formula; symmetry; functional; remark; ω_max(Γ) [cm⁻¹]; observed
Cs3Au3Sb2; R-3m, #166; DFT (r2SCAN); without LO-TO splitting; 182; -
LiBF4; Cmcm; r2SCAN+rVV10; without LO-TO splitting; 1174; -
HfMoO4(TeO3); P3, #143; r2SCAN+D4; without LO-TO splitting; 993; -
holmium oxyhydroxide (HoO(OH)); Pmn2_1, #31; DFT (PBEsol); without LO-TO splitting; 3567; -
(H3O)Cl·H2O; Pm, #6; r2SCAN+rVV10; without LO-TO splitting; 3448; -
potassium azide (KN3); C2/m, #12; DFT (r2SCAN); without LO-TO splitting; 2148; KN3 (I4/mcm): highest zone-centre phonon 2030 cm⁻¹ (powder, IR spectroscopy)
PN2H; P1; DFT (r2SCAN); without LO-TO splitting; 3528; -
Li2Cu(CN)3; P3m1, #156; DFT (r2SCAN); without LO-TO splitting; 2225; -
BeGeF4; P2_1/m, #11; r2SCAN+rVV10; without LO-TO splitting; 854; -
NiC4N3; Fmmm; r2SCAN+rVV10; without LO-TO splitting; 2293; -
B8Se12S3I6; P2_1/m, #11; r2SCAN+rVV10; without LO-TO splitting; 958; -
LaSc(BO3)2; R-3c, #167; DFT (r2SCAN); without LO-TO splitting; 1246; -